crystal; space group; case; method; volume [Å³ per atom]; expt.
Mo3S3Se2Te; Cm; -0.75% biaxial strain in the (001) plane; r²SCAN+D3(BJ); 19.9; -
Sn2Sb2Se5; Cm, No. 8; -; DFT-LDA; 26.8; -
YOs2Si2; I4/mmm, No. 139; -; optB88-vdW; 16.8; -
B2 ScCo; -; -; r²SCAN-L; 15.3; volume 15.55 Å³/atom (diffraction)
Zn2GeSiSbAs3; P1, No. 1; -; r2SCAN meta-GGA; 23.4; -
TaIrSi; F-43m, No. 216; -0.75% biaxial strain parallel to (001); PET-MAD-S 1.6 (machine-learned potential); 17.3; unstrained TaIrSi (Pnma): volume 14.64 Å³/atom (diffraction)
defect chalcopyrite CdIn2Te4; -; at 3 GPa; GGA-PBEsol; 31.6; CdIn2Te4 (I-4) at ambient pressure: volume 34.10 Å³/atom (diffraction)
InAl3P3As; P3m1, No. 156; -; HSE06 hybrid DFT; 22.3; -